Simulation summary

crystal	symmetry	case	method	remark	result	experiment
BeSiS$_{3}$	P4$_{2}$/mnm	temperature: 300	r²SCAN+rVV10	-	lattice thermal conductivity in its best direction at 300 K by the Boltzmann equation in r2SCAN 21.20 W/(m K); mean lattice thermal conductivity with one isotope of each element at 300 K by the Boltzmann equation in r2SCAN 19.19 W/(m K); share of the heat-carrying phonons' scattering that is by four-phonon collisions at 300 K by the Boltzmann equation in r2SCAN 5.8 %; free path beyond which half of the heat is carried at 300 K by the Boltzmann equation in r2SCAN 68.4 nm; lattice thermal conductivity along a at 300 K by the Boltzmann equation in r2SCAN 17.41 W/(m K); lattice thermal conductivity along b at 300 K by the Boltzmann equation in r2SCAN 17.41 W/(m K)	-
LiZrPdIn	F-43m	temperature: 600, bands: hse06, carriers: holes, doping: 19	AMSET without the carriers' screening of phonons (r²SCAN's bands fitted to HSE06's, with spin-orbit coupling)	-	Seebeck coefficient with 10¹⁹ holes per cm³ at 600 K by AMSET 520 μV/K; peak power factor with holes at 600 K by AMSET 93.4 μW/(cm K²); peak power factor with holes at 600 K by AMSET along the best axis 93.4 μW/(cm K²); ratio of the best axis's peak power factor with holes at 600 K by AMSET to the worst axis's at that doping 1.0; peak figure of merit with holes at 600 K for an assumed lattice 2.32	-
Ba$_{2}$SiO$_{4}$	P2$_{1}$3	-	r²SCAN0, of the electrons alone, at long wavelengths	-	birefringence 0.000; refractive index 1.644	Ba2SiO4 (Pnma): refractive index 1.83 (at 589 nm, greatest principal value, immersion)
Tl$_{3}$AsSe$_{3}$	P2$_{1}$3	temperature: 600, bands: hse06, carriers: holes, doping: 19	AMSET without the carriers' screening of phonons (r²SCAN's bands fitted to HSE06's, with spin-orbit coupling)	-	Seebeck coefficient with 10¹⁹ holes per cm³ at 600 K by AMSET 524 μV/K; peak power factor with holes at 600 K by AMSET 8.5 μW/(cm K²); peak power factor with holes at 600 K by AMSET along the best axis 8.5 μW/(cm K²); ratio of the best axis's peak power factor with holes at 600 K by AMSET to the worst axis's at that doping 1.0; peak figure of merit with holes at 600 K for an assumed lattice 0.42	-
2H-BaMnO3	P63/mmc	-	r²SCAN+U	-	density 5.83 g/cm³; energy above competing phases -25 meV/atom	BaMnO3 (β, hexagonal, P63/mmc): density 6.11 g/cm³ (X-ray density)
Cs$_{2}$TlGaTe$_{4}$	I-42m	-	r2SCAN	-	energy of formation -0.78 eV/atom	-
Co2AlSi2	P-3m1	gap: HSE06, wavelength: 193, period: 100, width: 30, height: 150	Meep, on r²SCAN	-	wire-grid extinction ratio at 193 nm 27.2 dB; wire-grid transmittance at 193 nm 34 %	-
NaLiY3Te2Se3	R3m	-	r²SCAN+rVV10	-	bulk modulus 46 GPa	-
Ti4Nb2GaAlH2	Amm2	(104) surface	PBEsol	-	surface energy 2.17 J/m2	-
stannite Cu2HgSiTe4	I-42m	(001) surface	r²SCAN+rVV10	-	ionization energy 4.77 eV	-
Ta4V5Cr3	P-6m2	-	r2SCAN	-	volume 14.5 Å³/atom	-
CaMo$_{6}$S$_{8}$	P-1	-	r2SCAN	-	net moment 0.00 μB/atom	-
TiGe	Pnma	-	r2SCAN	-	highest zone-centre line's slope with pressure 4.19 cm⁻¹ per GPa; highest zone-centre line's Grüneisen parameter 1.92; highest Raman-active line's slope with pressure 4.19 cm⁻¹ per GPa; least Grüneisen parameter of a zone-centre line above 50 cm⁻¹ 1.31; bulk modulus under hydrostatic pressure 138 GPa; highest vibration at Γ, without the longitudinal shift 302 cm⁻¹	-
Ru$_{2}$InGa$_{4}$Al(111) slab	Pnnm	-	r2SCAN	-	work function 4.26 eV	-
Sn$_{3}$SbAs$_{2}$	P-3m1	-	r²SCAN+rVV10	-	volume 25.1 Å³/atom	-
Cu$_{2}$InAlSe$_{4}$	I-4	-	HSE06	-	theoretical least direct gap 1.47 eV	-
Ir$_{2}$Si$_{3}$	P6$_{3}$/mmc	-	r2SCAN	-	root-mean-square Fermi velocity 8.25 10⁵ m/s	-
hexagonal perovskite barium nickelate	-	-	HSE06	with a line 67% as strong at 463 cm⁻¹	frequency of the strongest Raman line in HSE06 667 cm⁻¹	-
NaPbMgInSe4	Imma	-	r2SCAN	-	net moment 0.00 μB/atom	-
La3Bi2Te3	I4/mmm	-	the bands' velocities (r²SCAN, with PBEsol's spin-orbit correction)	-	plasma energy in r2SCAN, with any correction for spin-orbit coupling 3.83 eV	-
CrPd(010) slab	Cmcm	-	r2SCAN	-	work function 4.42 eV	-
GaVO$_{4}$	P2/c	-	r²SCANh	-	energy of formation -2.30 eV/atom	-
CsRbCdSnTe4	Fdd2	-	r²SCAN+rVV10	-	net moment 0.00 μB/atom	-
Sn2Ge3Te5	R3m	-	HSE06	-	theoretical least direct gap 0.81 eV	-
DyMg7	Cmcm	-	r2SCAN	-	bulk modulus 41 GPa	-
GeO(110) slab	P2$_{1}$2$_{1}$2$_{1}$	-	r2SCAN	-	surface energy 0.30 J/m2	-
Cu$_{2}$SiTe$_{3}$	Pnnm	temperature: 900, bands: hse06, carriers: holes, doping: 19	strained cells' levels (r²SCAN, without spin-orbit coupling)	-	holes' deformation potential 2.9 eV	-
Y$_{2}$Zr$_{3}$W$_{3}$N$_{12}$	I4$_{1}$/acd	-	a learned potential, quasi-harmonic to first order, on a structure that the potential relaxed and DFT didn't	-	mean linear thermal expansion at 300 K by a learned potential 7.1 10⁻⁶/K; mean linear thermal expansion from 300 to 1000 K by a learned potential 8.1 10⁻⁶/K; mean Grüneisen parameter at 300 K by a learned potential 1.68; thermal pressure coefficient at 300 K by a learned potential 3.96 MPa/K; thermal expansion along a at 300 K by a learned potential 7.7 10⁻⁶/K; thermal expansion along b at 300 K by a learned potential 7.7 10⁻⁶/K	-
LaNiP$_{2}$	Pnma	-	Meep, on r²SCAN	-	wire-grid extinction ratio at 248 nm 31.2 dB; wire-grid transmittance at 248 nm 44 %	-
AgZnPS$_{4}$	I-4	-	r²SCAN+rVV10	-	volume 21.7 Å³/atom	AgZnPS4 (Pna21): volume 20.59 Å³/atom (diffraction)
SbTe	R-3m	-	r²SCAN+D4	-	volume 30.5 Å³/atom	-
AlGaSi2As2	Pmn2_1	-	r²SCAN+rVV10	-	theoretical band gap 0.98 eV	-